First-principles data

formula	space group	system	functional	remark	result	lab value
AuAlS2	#49	-	r2SCAN+D3(BJ)	-	volume 22 Å³ per atom	-
YScCO	#186	-	r2SCAN meta-GGA	-	computed smallest direct gap 1.609 eV	-
LaScNi2Ga2	C2/m	-	PET-OMat-S (machine-learned potential)	-	volume 19 Å³ per atom	-
LaOF	F-43m	-	DFT (PBEsol)	-	volume 15 Å³ per atom	LaOF (R-3m): volume = 15.96 Å³/atom (diffraction)
ordered Si0.5Ge0.5	#166	biaxial ε∥ = +1%, (11-20) plane	GFN1-xTB (tight binding)	-	computed band gap 0.3 eV	Si0.5Ge0.5 (alloy, amorphous): optical gap = 1.43 eV (film, hydrogenated a-Si,Ge:H, about 50 at.% Ge, magnetron sputtered, Tauc plot)
weberite-type La3TaO7	#63	uniaxial ε_[100] = +1%, ε⊥ = 0	r2SCAN meta-GGA	without LO-TO splitting	highest zone-center phonon frequency 842 cm⁻¹	-
CdZn2Se2Te	P3m1	-	PET-OMAD-S (machine-learned potential)	-	lowest optical phonon at the zone centre (negative if imaginary) 34.20 cm⁻¹	-
Hf2W3	#166	using the Ti2W3 cell parameters	HSE06 hybrid DFT	-	density of states within about 0.2 eV of the Fermi level 0.690 states/eV per atom	-
Ba2LaSbO6	#12	-	PBEsol+D3	-	formation energy -2.9 eV per atom	-
Rh5Ir	P4/mmm	-	r2SCAN meta-GGA	-	formation energy 0.0 eV per atom	-
TlNbO4	#13	-	WC	-	mean electron effective mass 0.88 electron masses	-
D019 Ni3Sn	-	under uniaxial strain of -1.2% in the [1-100] direction	r2SCAN+SOC	-	volume 12 Å³ per atom	unstrained Ni3Sn (P63/mmc): volume = 12.89 Å³/atom (diffraction)
IrAg2CuAl4	#156	-	LDA (VWN)	-	density of states within about 0.2 eV of the Fermi level 0.233 states/eV per atom	-
Sr2SnBi2	Cmc21	-	r2SCAN0	-	computed band gap 0.8 eV	-
TiSnO4	#119	(001) in-plane biaxial strain of +4.5%, no out-of-plane cell relaxation	mBEEF	-	energy relative to the unstrained cell 54.35 meV/atom; mean in-plane stress, positive in tension 14.50 GPa	-
AgIr7	#123	biaxial ε∥ = -1.5%, (110) plane	DFT (PBEsol)	-	density of states within about 0.2 eV of the Fermi level 0.841 states/eV per atom; energy relative to the unstrained cell 11.45 meV/atom; mean in-plane stress, positive in tension -8.815 GPa	-